Simulation summary

Compound, Symmetry, Case, Theory, Remark, Result, measured
orthorhombic TiSnS4 (titanium tin sulfide), Imma, "(110) facet, t_film = 5.0 Å", DFT-PBEsol, -, electron affinity 5.3 eV, -
trigonal InGaAlAs3 (indium gallium aluminum arsenide), P3m1, "(11-20) facet, t_film = 8.2 Å", DFT-PBEsol, -, electron affinity 4.1 eV, -
rock-salt NaF, -, -, vdW-DF-cx, -, bulk modulus 41 GPa, "bulk modulus = 46.5 GPa (NaCl structure, 298 K, adiabatic)"
tetragonal Sn3GeO4, I4mm, "sheet, 2L", TPSS, doubtful, hole mass (harmonic mean over directions) 1.956 m_e, -
β-HgS, F-43m, "(110) facet, t_film = 10.4 Å", DFT-HSE06, -, theoretical smallest direct gap 1.370 eV, "HgS (F-43m): optical gap = 0.54 eV (film, absorption edge from transmission and reflection)"
wurtzite BP, P63mc, "(11-20) surface, 4.8 Å film", DFT-PBE, -, surface energy 1.7 J/m², -
vacancy-ordered double perovskite SnCs2Cl6, -, -, DFT-PBE, -, lattice constant a 10.71 Å, "a = 10.355 Å (powder, diffraction)"
half-Heusler PtMgSb, -, "(110) facet, t_film = 9.0 Å", DFT-PBE, -, surface energy 0.9 J/m², -